crystal  space group  case  functional  remark  result  observed
YSc₃Sb₄  No. 166  -  PET-OMAD-S (machine-learned potential)  without LO-TO splitting  highest phonon wavenumber at q = 0 (without LO–TO splitting) 231 cm-1  -
NbW  Cmmm  -  PBEsol  -  near-Fermi-level density of states (DOS, window half-width ≈ 0.4 eV) 0.699 states/eV per atom  -
ZrTiSi₂  No. 11  -4.5% biaxial strain in the (100) plane  PBE  -  computed band gap Eg 0.0 eV  -
BAl3N4  P-43m  -  HSE06  -  computed min. direct gap 4.665 eV  -
Sr2HfPbO6  P4/mmm  -  revPBE  -  computed band gap Eg 1.5 eV  -
PtAg₂H₂  No. 71  -  revTPSS  doubtful: it includes the strain energy of another functional's geometry  enthalpy of formation 0.2 eV/atom  -
marcasite-type OsP₂  -  +1% uniaxial strain along [100]  r2SCAN  -  atomic volume 15 Å^3/atom  unstrained OsP2 (Pnnm): volume = 14.64 Å³/atom (diffraction)
orthorhombic SiSe₂  -  +1.5% biaxial strain in the (001) plane  PBEsol+D3  doubtful: it relaxed to a cell whose proportions differ from the given one's by over 8%  min. optical phonon freq. at Γ (imag. as negative) 56.60 cm-1  -